[r2SCAN] hexagonal MnPtGa (space group #194): net spin moment = 1.36 μB/atom [experiment: net moment 1.1 μB/atom (saturated by a field of about 0.5 T along c, from 2 to 50 K, by magnetometry, on a single crystal)]
[r2SCAN] PbZr2O6 (space group #61): net spin moment = 0.00 μB/atom
[r2SCAN+rVV10] Bi2OF4 (space group Cmcm): net spin moment = 0.00 μB/atom
[r2SCAN] Lu3ScCr6O24 (space group #5): net spin moment = 0.00 μB/atom
[r2SCAN] BaNbF6 (space group #148) (remark: the magnetic order is undecided): net spin moment = 0.12 μB/atom
[HSEsol] CaHf2SiO7 (space group #63): net spin moment = 0.00 μB/atom
[r2SCAN] CaSn2Bi2 (space group R-3m): net spin moment = 0.00 μB/atom
[r2SCANh] Cu7Se4 (space group #62): net spin moment = 0.00 μB/atom